Simulation summary

According to HSEsol, Sr2Sb2O7 (Fd-3m, no. 227) has a mean atomic volume of 13.1 Å³/atom.
According to DFT-r2SCAN, W26C27 (P-6m2) has a mean atomic volume of 10.6 Å³/atom.
At the DFT-r2SCAN level, cesium gallium iridium sulfide (Cs3Ga6IrS12) (R3, no. 146) shows a mean atomic volume of 34.0 Å³/atom.
According to DFT-r2SCAN, strontium nickel oxide (Sr2NiO4) (Cmce, no. 64) has a mean atomic volume of 12.6 Å³/atom.
At the DFT-r2SCAN level, palladium gold mercury antimonide (Pd4Au2Hg2Sb) (Cmmm, no. 65) shows a mean atomic volume of 18.3 Å³/atom.
At the DFT-r2SCAN level, yttrium gold sulfide (YAuS2) (R-3m, no. 166) shows a mean atomic volume of 26.7 Å³/atom.
At the DFT-r2SCAN level, CsYCu2OI4 (P2/m) shows a mean atomic volume of 32.5 Å³/atom.
According to DFT-r2SCAN, Sn7OsSi16O48 (P2, no. 3) has a mean atomic volume of 12.1 Å³/atom.
At the r2SCANh level, TlCu15Zn8Sn8S32 (P-4) shows a mean atomic volume of 20.3 Å³/atom.
According to r2SCAN+rVV10, cesium barium silicide (CsBa3Si4) (Pmmn, no. 59) has a mean atomic volume of 32.5 Å³/atom.
At the DFT-r2SCAN level, aluminum hafnium oxide (Al2HfO5) (P2/m, no. 10) shows a mean atomic volume of 11.2 Å³/atom.
At the DFT-r2SCAN level, nickel iridium telluride (Ni45IrTe32) (Pm, no. 6) shows a mean atomic volume of 17.8 Å³/atom.
According to DFT-r2SCAN, Sr4NiO6 (R-3c) has a mean atomic volume of 14.2 Å³/atom.
At the r2SCAN+rVV10 level, Er2RhSi3 (Fmmm) shows a mean atomic volume of 18.6 Å³/atom. Experimentally, Er2RhSi3 (P-62c) has a volume of 18.24 Å³/atom (diffraction).
According to DFT-r2SCAN, nickel gallium silicide (Ni2GaSi3) (C2221, no. 20) has a mean atomic volume of 13.0 Å³/atom.
According to DFT-HSE06, yttrium gallium oxide (Y3GaO6) (Cmc21, no. 36) has a mean atomic volume of 13.2 Å³/atom.
At the r2SCANh level, Cu16In8Al7SbS32 (P-4, no. 81) shows a mean atomic volume of 20.1 Å³/atom.
At the r2SCAN+rVV10 level, the Os-In-Ga compound OsInGa2 (Pmn21, no. 31) shows a mean atomic volume of 19.3 Å³/atom.
According to r2SCAN+U, calcium titanium oxide (CaTiO3) (R-3c, no. 167) has a mean atomic volume of 11.2 Å³/atom. Measurements on CaTiO3 (Pnma) find a volume of 11.18 Å³/atom (diffraction).
According to DFT-r2SCAN, yttrium scandium oxide (YSc2O4) (Pnma, no. 62) has a mean atomic volume of 11.6 Å³/atom.
According to r2SCAN+D4, SbAs (R3m, no. 160) has a mean atomic volume of 25.9 Å³/atom. When SbAs (R-3m) is measured, the volume is 25.35 Å³/atom (diffraction).
According to DFT-HSE06, Cs4Sr(SH)3(SeH)3 (R3c, no. 161) has a mean atomic volume of 30.1 Å³/atom.
According to DFT-HSE06, TaTeI3 (C2/c, no. 15) has a mean atomic volume of 41.8 Å³/atom.
At the DFT-r2SCAN level, the Y-Rh-Pt compound Y4Rh3Pt9 (R-3m, no. 166) shows a mean atomic volume of 18.0 Å³/atom.